(010)-oriented Cd2HgSTe2 surface in #44, t_film = 6.7 Å | HSE06@PBE | calculated min. direct gap: 1.467 eV
beta-lead(II) oxide in #57, isolated sheet, N = 2 layers | HSEsol | calculated min. direct gap: 3.504 eV; vs observed: bulk PbO (P4/nmm): smallest direct gap = 2.84 eV (300 K, optical absorption)
(11-20)-oriented Be3CdS3Se surface in #160, t_film = 9.0 Å | r2SCAN meta-GGA | calculated min. direct gap: 2.428 eV
(10-10)-oriented hexagonal cadmium sulfide surface, t_film = 7.3 Å | PBE0@PBE | calculated min. direct gap: 3.160 eV; vs observed: bulk CdS (wurtzite, P63mc): band gap = 2.42 eV (at Γ)
(100)-oriented ordered InAs0.8Sb0.2 surface in #119, t_film = 4.4 Å | DFT-LDA | calculated min. direct gap: 1.159 eV
HfSn2SSe5 in #8, isolated sheet, N = 2 layers | DFT-LDA | calculated min. direct gap: 0.715 eV
Sb2Te3 in R-3m, sheet, 2 layers | PBE+D3 | calculated min. direct gap: 0.413 eV
ordered In0.5Ga0.5Se in #164, isolated sheet, N = 2 layers | HSE06@PBE | calculated min. direct gap: 1.829 eV
Sb2S3 in R-3m, sheet, 2 layers | HSE06 hybrid DFT | calculated min. direct gap: 0.864 eV; vs observed: bulk Sb2S3 (Pnma): smallest direct gap = 1.72 eV (single crystal, optical absorption)
(11-20)-oriented Al2NP surface in #160, t_film = 3.4 Å | HSE06 hybrid DFT | calculated min. direct gap: 3.772 eV
zinc-blende AlAs in F-43m, (110) surface, 8.1 Å film | r2SCAN meta-GGA | calculated min. direct gap: 2.036 eV; vs observed: bulk AlAs (zincblende, F-43m): smallest direct gap = 3.03 eV (300 K, excitonic gap, high impurity content, photoluminescence)
(100)-oriented GeZrO4 surface in #65, t_film = 9.9 Å | HSE06@PBE | calculated min. direct gap: 2.207 eV
In3P2Sb in P3m1, (11-20) surface, 8.6 Å film | revPBE | calculated min. direct gap: 1.162 eV
4H-lead iodide, isolated sheet, number of layers: 1 | HSE06@PBE | calculated min. direct gap: 3.598 eV; vs observed: PbI2 (P63mc): optical gap = 2.58 eV (nanostructure, 3 layers, 3 nm, 4 K, exciton photoluminescence peak wavelength)
GeSiN2O in Cc, (010) surface, 5.6 Å film | DFT-LDA | calculated min. direct gap: 2.244 eV
(100)-oriented AgO4I surface in #121, t_film = 5.2 Å | HSE06 hybrid DFT | calculated min. direct gap: 2.600 eV
(11-20)-oriented MgZn3S2Se2 surface in #156, t_film = 8.0 Å | PW91 | calculated min. direct gap: 2.323 eV
(11-20)-oriented LuGaO3 surface in #161, t_film = 5.4 Å | r2SCAN meta-GGA | calculated min. direct gap: 3.235 eV
MgHg2Te3 in #119 | WC (remark: doubtful: the gap is so narrow that the bands may be crossed or inverted) | calculated min. direct gap: 0.064 eV
1T-hafnium disulfide, isolated sheet, N = 2 layers | DFT (PBE) | calculated min. direct gap: 2.067 eV
(11-20)-oriented InAlO3 surface in #160, t_film = 8.1 Å | HSE06@PBE | calculated min. direct gap: 3.150 eV
(001)-oriented beta-lithium sulfate surface in #14, t_film = 8.0 Å | HSE06@PBE | calculated min. direct gap: 7.445 eV
Mg3H2Cl4, film, in (100) orientation,, ~7 Å thick, indexed on the ordered crystal's axes | PBE+D3(BJ) | calculated min. direct gap: 4.473 eV
InBNP in R3m | HSE06 hybrid DFT | calculated min. direct gap: 0.828 eV